r²SCAN run on molybdenum ditelluride, sheet finished: formation energy per atom = -0.29 eV atom⁻¹
GGA-PBEsol run on 4H-silicon carbide, +1.6% uniaxial strain parallel to [1-100] finished: lowest zone-center optical phonon frequency (negative if imaginary) = 187.0 cm^-1, mean clamped-ion dielectric constant = 7.227 [lab value: unstrained SiC (4-layer polytype, P63mc): electronic permittivity 6.78 (along c, fit to measured refractive indices)]
PET-OMat-S (machine-learned potential) run on AuInO2 (P63/mmc), +1.2% uniaxial strain along [11-20] finished: energy difference ΔE with respect to the unstrained lattice = 0.730 meV atom⁻¹, uniaxial stress (tension positive) = 1.255 GPa
r²SCAN run on titanium dibromide, sheet finished: E_vac − E_VBM = 4.60 eV
PBE+D3 run on wurtzite cadmium selenide finished: cell volume per atom = 28.6 Å³ per atom [lab value: volume 28.05 Å³/atom (diffraction)]
r²SCAN run on monoclinic TaVRe2 (P2/m) finished: DOS within ~0.2 eV of EF = 0.519 states/eV per atom, Fermi velocity averaged over the Fermi surface = 5.792 10⁵ m/s
rev-vdW-DF2 run on BN (P-6m2), -0.8% biaxial strain in the (0001) plane finished: energy difference ΔE with respect to the unstrained lattice = 4.057 meV atom⁻¹, average in-plane stress (tensile positive) = -9.069 GPa
LAK run on Ba2NiMoO6 (Fm-3m), on the lattice of Sr2NiMoO6 finished: largest atomic spin magnetic moment = 1.691 μB [lab value: Ba2NiMoO6 (Fm-3m): ordered moment 2.04 μB (for Ni, by neutron diffraction, on a powder)]